Computed values

| Formula | Symmetry | Method | Remark | Cell volume per atom [Å^3/atom] | experiment |
|---|---|---|---|---|---|
| Sn4NiCo2Au | P2/m | DFT (PBEsol) | - | 17.8 | - |
| tantalum pentoxide | Pmmn | PET-OMAD-S (machine-learned potential) | doubtful | 13.8 | Ta2O5 (Pmmm): volume 12.73 Å³/atom (diffraction) |
| MgCd5S5Se | P31m | DFT (PBEsol) | - | 24.9 | - |
| Fe9Y2Gd | R3m | SevenNet-0 (machine-learned potential) | - | 15.2 | - |
| CoRh | P-6m2 | DFT (PBE) | - | 12.9 | - |
| InNd3N | Pm-3m | DFT (PBEsol) | - | 23.3 | volume 24.70 Å³/atom (diffraction) |
| NiFe | R-3m | EAM (force field) | - | 11.3 | NiFe (P4/mmm): volume 11.49 Å³/atom (diffraction) |
| ScBiAl2O6 | R3 | MACE-MPA-0 (machine-learned potential) | - | 10.8 | - |
| 2H-gallium antimonide | - | SevenNet-0 (machine-learned potential) | - | 30.0 | - |
| Bi2Sb4Te9 | C2/m | PBE+D3(BJ) | - | 32.2 | - |
| Ba3Si6N2O12 | P-3 | DFT (r2SCAN) | - | 13.8 | - |
| YScO3 | C2/m | optB88-vdW | - | 12.5 | - |
| barium yttrium tantalate | Fm-3m | DFT (PBEsol) | - | 14.9 | - |
| ZrSi2-type hafnium disilicide | - | MACE-MPA-0 (machine-learned potential) | - | 16.1 | volume 16.23 Å³/atom (diffraction) |
| scheelite-type lead tungstate | - | DFT (PBEsol) | - | 14.8 | volume 14.99 Å³/atom (290 K, diffraction) |
| niobium disulfide | P42/mnm | SevenNet-0 (machine-learned potential) | - | 21.0 | - |
| ordered Sn0.125Ge0.875 | P-43m | DFT-LDA | - | 23.2 | - |
| GaBNP | P3m1 | DFT (r2SCAN) | - | 11.8 | - |
| VNb2HfO8 | P2/m | DFT (PBEsol) | - | 11.5 | - |
| SnZrBa2O6 | Fm-3m | DFT (r2SCAN) | - | 14.5 | - |
| ordered In0.25Ga0.75As | Amm2 | PET-OMat-S (machine-learned potential) | - | 25.3 | - |
| O3-type sodium chromium disulfide | - | DFT (r2SCAN) | - | 17.9 | volume 17.77 Å³/atom (300 K, diffraction) |
| In2CO | P3m1 | SevenNet-0 (machine-learned potential) | - | 16.9 | - |
| ordered In0.5Al0.5Sb | R3m | PET-MAD-S 1.6 (machine-learned potential) | - | 32.1 | - |
| Sn2CuAu | P312 | DFT (PBEsol) | - | 20.4 | - |
| CdI2-type hafnium disulfide | - | PET-OMat-S+D3(BJ) (machine-learned potential) | - | 21.5 | - |
| SnRbCsI6 | F-43m | BLYP | - | 53.8 | - |
| rhombohedral perovskite lanthanum gallate | - | MACE-MPA-0+D3(BJ) (machine-learned potential) | - | 11.9 | volume 11.91 Å³/atom (diffraction) |
| In3AlSc2N6 | C2/m | DFT-LDA | - | 11.1 | - |
| TiMoN | I41md | optB88-vdW | - | 12.2 | - |
| Pt4Ni2FeMn | I4/mmm | DFT (r2SCAN) | - | 13.7 | - |
| ZnRh2O4 | Fd-3m | DFT (PBEsol) | - | 11.0 | volume 11.12 Å³/atom (diffraction) |